First-principles data

Q: What does HSE06@PBE give for SnPbSi2O8 in Imm2, orthorhombic?
A: The theoretical bandgap energy is 3.09 eV.

Task: estimate the rSCAN result for GeC in P-6m2, hexagonal.
Answer: theoretical bandgap energy 0.00 eV

Task: estimate the HSE06@PBE result for InAlSb2 in R3m.
Answer: theoretical bandgap energy 1.06 eV

Q: What does optB88-vdW give for FeCo4Ni in P3m1 (+0.5% biaxial strain in the (0001) plane)?
A: The theoretical bandgap energy is 0.00 eV.

Task: estimate the LDA result for NbO2 in I4_1/a, tetragonal (ε = -2.4% along [001], all other strain components zero) (remark: doubtful: the gap is so narrow that the bands may be crossed or inverted).
Answer: theoretical bandgap energy 0.03 eV
Experimentally, NbO2 (distorted rutile, body-centred tetragonal, I41/a) has a band gap of 0.85 eV (film, optical absorption).

Q: What does GGA-PBEsol give for Ti4W2AlSn in R-3m, rhombohedral?
A: The theoretical bandgap energy is 0.00 eV.

Task: estimate the HSEsol result for ordered CdSe0.5Te0.5 in R3m, rhombohedral.
Answer: theoretical bandgap energy 0.96 eV

Task: estimate the r²SCAN result for ordered In0.5Ga0.5P0.5As0.5 in R3m, rhombohedral.
Answer: theoretical bandgap energy 0.74 eV

Q: What does revPBE give for Pt2Cu3Al5 in P4/mmm, tetragonal (under biaxial strain of -1.5% in the (001) plane)?
A: The theoretical bandgap energy is 0.00 eV.

Task: estimate the HSE result for ordered Sn0.5Ge0.5C3 in P-42m, tetragonal.
Answer: theoretical bandgap energy 1.63 eV

Q: What does HSE06@PBE give for MgZn2S3 in P3m1?
A: The theoretical bandgap energy is 3.53 eV.

Task: estimate the r²SCAN result for Pt2Ni3 in I4/mmm, tetragonal.
Answer: theoretical bandgap energy 0.00 eV

Q: What does GW (G₀W₀@LDA) give for InAl2AsSb2 in Cm, monoclinic?
A: The theoretical bandgap energy is 0.98 eV.

Task: estimate the GGA-PBEsol result for hcp La (+2.4% uniaxial strain parallel to [11-20]).
Answer: theoretical bandgap energy 0.00 eV
Experimentally, unstrained La (fcc, Fm-3m) has a band gap of 0 eV (a metal, no gap).

Task: estimate the GGA-PBE result for α-Ga2O3.
Answer: theoretical bandgap energy 2.69 eV
Experimentally, Ga2O3 (R-3c) has a band gap of 5.1 eV (α, corundum).

Q: What does HSE give for SiGe3O8 in C2 (+2% uniaxial strain along [010])?
A: The theoretical bandgap energy is 5.78 eV.

Task: estimate the GGA-PBE result for ordered Ga0.25Al0.75Sb in R3m, rhombohedral (under biaxial strain of +1.5% in the (0001) plane).
Answer: theoretical bandgap energy 0.20 eV

Task: estimate the GW (G₀W₀@PBE) result for wurtzite CuCl in P63mc.
Answer: theoretical bandgap energy 1.45 eV
As measured, CuCl (F-43m) has a band gap of 3.31 eV.

Task: estimate the LDA result for Cd2Si2P3I3 in Cm, monoclinic (under 2 GPa).
Answer: theoretical bandgap energy 0.00 eV

Q: What does GGA-PBE give for ordered K0.5Li0.5HTe in Pm, monoclinic?
A: The theoretical bandgap energy is 2.31 eV.

Q: What does HSE06@PBE give for Tl2CdGeTe4 in I-42m?
A: The theoretical bandgap energy is 0.86 eV.

Q: What does WC give for CoPdNiSi6 in Imm2, orthorhombic?
A: The theoretical bandgap energy is 0.00 eV.

Q: What does HSE06@PBE give for ordered WS1.2Se0.8 in Cm, monoclinic ((001) plane strained biaxially by -2.4%, remaining dimensions unchanged)?
A: The theoretical bandgap energy is 1.36 eV.

Task: estimate the GW (G₀W₀@PBEsol) result for ordered Hf0.5Zr0.5O2 in Pmmn, orthorhombic (under biaxial strain of +1.5% in the (001) plane).
Answer: theoretical bandgap energy 5.61 eV

Task: estimate the PBEsol+D3(BJ) result for Ag2Se in I4/mmm, tetragonal (under biaxial strain of +1% in the (001) plane).
Answer: theoretical bandgap energy 0.00 eV
In the lab, unstrained Ag2Se (β) shows a band gap of 0.07 eV.

Task: estimate the GW (G₀W₀@PBE) result for ScAlN2 in P3m1 (at 6 GPa).
Answer: theoretical bandgap energy 4.15 eV

Task: estimate the HSE06@PBE result for antifluorite Na2Te (+0.8% uniaxial strain parallel to [111]).
Answer: theoretical bandgap energy 2.70 eV

Q: What does r²SCAN give for TlBiSe2 in R-3m, rhombohedral (in the unit cell of TlBiS2) (remark: doubtful: the gap is so narrow that the bands may be crossed or inverted)?
A: The theoretical bandgap energy is 0.05 eV.

Task: estimate the HSE06@PBE result for ordered InP0.5As0.5 in P-4m2, tetragonal.
Answer: theoretical bandgap energy 0.77 eV

Q: What does GGA-PBE give for CdS in F-43m, cubic (in the unit cell of CdSe)?
A: The theoretical bandgap energy is 0.74 eV.
Measurements on unstrained CdS (sphalerite, F-43m) find a band gap of 2.42 eV (298 K).

Task: estimate the HSE06@PBE result for Pb2AlTaO6 in P4/mmm, tetragonal.
Answer: theoretical bandgap energy 2.82 eV

Q: What does r²SCAN give for CrN in I4/mmm, tetragonal (under 5 GPa)?
A: The theoretical bandgap energy is 0.00 eV.